{"formula": "ordered Sn0.5625Si0.4375", "sg": "P3m1, trigonal", "xc": "DFT-PBEsol", "ΔHf [eV atom⁻¹]": 0.18}
{"formula": "Sc4ZrN", "sg": "C2/c, monoclinic", "xc": "MACE-MPA-0 (machine-learned potential)", "bulk elastic modulus [GPa]": 72}
{"formula": "PbSnS2", "sg": "P4/mmm, tetragonal", "xc": "DFT (r2SCAN)", "atomic volume [Å³/atom]": 25.7}
{"formula": "RuPd3", "sg": "Pm-3m, cubic", "case": "at the lattice parameters of FePd3", "xc": "DFT (r2SCAN)", "calculated VBM–CBM gap [eV]": 0.00}
{"formula": "Mn2Ti2CSi2", "sg": "I4/mmm", "xc": "PBEsol+SOC", "magnetization M [μB per atom]": 0.27}
{"formula": "C14H10N4O4", "sg": "P-1", "case": "-1.6% uniaxial strain along [100]", "xc": "HSE06+D3(BJ)", "remark": "doubtful", "conduction-band effective mass [m_e]": 4.07}
{"formula": "Mg2SiO4", "sg": "P-3m1, trigonal", "xc": "TPSSh", "strong optical absorption onset E_onset at 10 μm⁻¹ [eV]": 7.151, "R(589 nm) [%]": 5.740, "real part of the complex refractive index at 589 nm": 1.630, "589 nm extinction coefficient": 0.000, "real part of the complex refractive index at 193 nm": 1.869, "193 nm extinction coefficient": 0.028, "experiment": "Mg2SiO4 (olivine): refractive index 1.651 (at 589 nm, mean index)"}
{"formula": "YIr2In", "sg": "P63/mmc", "xc": "BEEF-vdW", "ΔHf [eV atom⁻¹]": -0.42}
{"formula": "MnP-type PdSn", "xc": "AM05", "R(589 nm) [%]": 60.53, "real part of the complex refractive index at 589 nm": 3.149, "589 nm extinction coefficient": 3.834, "real part of the complex refractive index at 193 nm": 1.227, "193 nm extinction coefficient": 1.961}
{"formula": "NaCuC2", "sg": "P4/mmm, tetragonal", "xc": "hybrid DFT (HSE06)", "calculated VBM–CBM gap [eV]": 2.18}
{"formula": "HgZn5Se2Te4", "sg": "P3m1, trigonal", "xc": "SCAN", "remark": "doubtful: it includes the strain energy of another functional's geometry", "ΔHf [eV atom⁻¹]": -0.47}
{"formula": "Ba2SOCl2", "sg": "C2, monoclinic", "xc": "HSE12s", "calculated Eg^dir [eV]": 3.686}
{"formula": "Ti5Rh4Pt", "sg": "P4/mmm, tetragonal", "xc": "DFT-PBEsol", "ΔHf [eV atom⁻¹]": -0.77}
{"formula": "Ba2Cu2STeF2", "sg": "P4mm, tetragonal", "xc": "DFT-PBEsol", "atomic volume [Å³/atom]": 20.4}
{"formula": "N-Nb2O5", "case": "biaxially strained by +1.5% in the (100) plane", "xc": "hybrid DFT (HSE06)", "conduction-band effective mass [m_e]": 0.66, "experiment": "Nb2O5 (α): electron mass 4 m_e (oxygen-deficient, n-type, Seebeck effect)"}
{"formula": "GaSe", "sg": "Fm-3m, cubic", "xc": "rev-vdW-DF2", "atomic volume [Å³/atom]": 20.9, "experiment": "GaSe (P63/mmc): volume 24.24 Å³/atom (diffraction)"}
{"formula": "Sr3CuMoO6", "sg": "C2/c", "xc": "hybrid DFT (HSE06)", "magnetization M [μB per atom]": 0.09}
{"formula": "Ga2CrTeO8", "sg": "Cmmm, orthorhombic", "xc": "SOGGA11", "remark": "doubtful: it includes the strain energy of another functional's geometry", "ΔHf [eV atom⁻¹]": -1.19}
{"formula": "spinel ZnGa2O4", "case": "-0.8% strain applied along the [001] axis", "xc": "vdW-DF3-opt1", "remark": "doubtful", "orientationally averaged effective hole mass (harmonic average) [m_e]": 1.646}
{"formula": "HfV2N2", "sg": "Immm, orthorhombic", "xc": "PET-OMAD-S (machine-learned potential)", "bulk elastic modulus [GPa]": 207}
{"formula": "AuCu2InSn4", "sg": "P-3m1, trigonal", "xc": "DFT-PBEsol", "bulk elastic modulus [GPa]": 75}
{"formula": "Fe2Pt2PdNi2", "sg": "C2/m, monoclinic", "xc": "PET-OMat-S (machine-learned potential)", "ΔHf [eV atom⁻¹]": -0.13}
{"formula": "UPd2Si2", "sg": "I4/mmm, tetragonal", "xc": "optB88-vdW+SOC", "near-Fermi-level density of states (DOS, window half-width ≈ 0.4 eV) [states/eV per atom]": 1.381, "highest spin magnetic moment among all atomic sites [Bohr magnetons]": 1.661, "maximum absolute site-resolved orbital moment m_orb [Bohr magnetons]": 2.375, "experiment": "ordered moment 2 μB (ThCr2Si2 type, for U)"}
{"formula": "C49 TiSi2", "sg": "Cmcm", "xc": "OFR2", "calculated VBM–CBM gap [eV]": 0.00, "experiment": "band gap 0 eV (C49, metallic, no gap)"}